{"formula": "monoclinic Fe4Al13", "xc": "r²SCAN", "volume [Å³ per atom]": 14.1}
{"formula": "Hf5Sn2", "sg": "No. 63", "xc": "r²SCAN", "volume [Å³ per atom]": 22.4}
{"formula": "LiTl(CN)4", "sg": "No. 215", "xc": "HSE", "volume [Å³ per atom]": 24.8}
{"formula": "CuMg2V2O8", "sg": "No. 2", "xc": "r2SCAN+U", "volume [Å³ per atom]": 12.2}
{"formula": "Li2SnSe3", "sg": "No. 9", "experiment": "volume 25.08 Å³/atom (173 K, diffraction)", "xc": "r²SCAN", "volume [Å³ per atom]": 25.8}
{"formula": "Y2Ni3", "sg": "No. 64", "xc": "r²SCAN", "volume [Å³ per atom]": 17.3}
{"formula": "ZnMnFe4O8", "sg": "No. 216", "xc": "r2SCAN+U", "volume [Å³ per atom]": 10.9}
{"formula": "ZnInAsTe", "sg": "No. 160", "xc": "r2SCAN+rVV10", "volume [Å³ per atom]": 28.2}
{"formula": "HfVBr6", "sg": "P-31m", "xc": "r2SCAN+U", "volume [Å³ per atom]": 32.8}
{"formula": "indium oxybromide", "sg": "No. 59", "xc": "r2SCAN+rVV10", "volume [Å³ per atom]": 21.2}
{"formula": "magnesium dimolybdate", "sg": "No. 205", "experiment": "MgMo2O7 (P21/c): volume 15.68 Å³/atom (diffraction)", "xc": "r2SCAN+U", "volume [Å³ per atom]": 17.9}
{"formula": "ilmenite ferrous titanate", "sg": "No. 148", "experiment": "volume 10.53 Å³/atom (diffraction)", "xc": "r²SCAN", "volume [Å³ per atom]": 10.3}
{"formula": "TbFeGe", "sg": "No. 129", "xc": "r²SCAN", "volume [Å³ per atom]": 19.2}
{"formula": "Li8Pb3", "sg": "No. 166", "experiment": "volume 19.03 Å³/atom (diffraction)", "xc": "r2SCAN+rVV10", "volume [Å³ per atom]": 18.6}
{"formula": "MgCdTeSe", "sg": "No. 160", "xc": "r2SCAN+rVV10", "volume [Å³ per atom]": 30.4}
{"formula": "ScNiGe", "sg": "No. 62", "xc": "r²SCAN", "volume [Å³ per atom]": 15.4}
{"formula": "Sc2TiCo5B2", "sg": "No. 127", "xc": "r2SCAN+rVV10", "volume [Å³ per atom]": 11.3}
{"formula": "Mg2SnSiN4", "sg": "Pmn21", "xc": "r²SCAN", "volume [Å³ per atom]": 12.1}
{"formula": "Cd4Se3S", "sg": "No. 31", "xc": "r2SCAN+rVV10", "volume [Å³ per atom]": 27.5}
{"formula": "Lu3Sc", "sg": "P63/mmc", "xc": "GGA-PBEsol", "volume [Å³ per atom]": 26.5}
{"formula": "CaAgPO4", "sg": "No. 63", "xc": "r²SCAN", "volume [Å³ per atom]": 12.8}
{"formula": "CePt3B", "sg": "No. 99", "xc": "r²SCAN", "volume [Å³ per atom]": 16.4}
{"formula": "Zr3TaC4", "sg": "R-3m", "xc": "r²SCAN", "volume [Å³ per atom]": 12.5}
{"formula": "Ni7Pt", "sg": "No. 225", "xc": "r²SCAN", "volume [Å³ per atom]": 11.3}
{"formula": "NdFeCoSi2", "sg": "No. 119", "xc": "r²SCAN", "volume [Å³ per atom]": 15.6}
{"formula": "Li4UO5", "sg": "No. 87", "xc": "r²SCAN", "volume [Å³ per atom]": 9.9}
{"formula": "BaCa2P2", "sg": "No. 164", "xc": "r2SCAN+rVV10", "volume [Å³ per atom]": 30.5}
{"formula": "CuGaTeS", "sg": "Cc", "xc": "HSE", "volume [Å³ per atom]": 22.9}
{"formula": "Ga2SiTe", "sg": "No. 122", "xc": "HSE06+D3", "volume [Å³ per atom]": 24.9}
{"formula": "LiCuIn2Se4", "sg": "I-4", "xc": "r2SCAN+rVV10", "volume [Å³ per atom]": 24.9}
{"formula": "MnFe2Ge2", "sg": "No. 51", "xc": "r²SCAN", "volume [Å³ per atom]": 14.1}
{"formula": "Cr5Ga", "sg": "No. 65", "xc": "r²SCAN", "volume [Å³ per atom]": 13.3}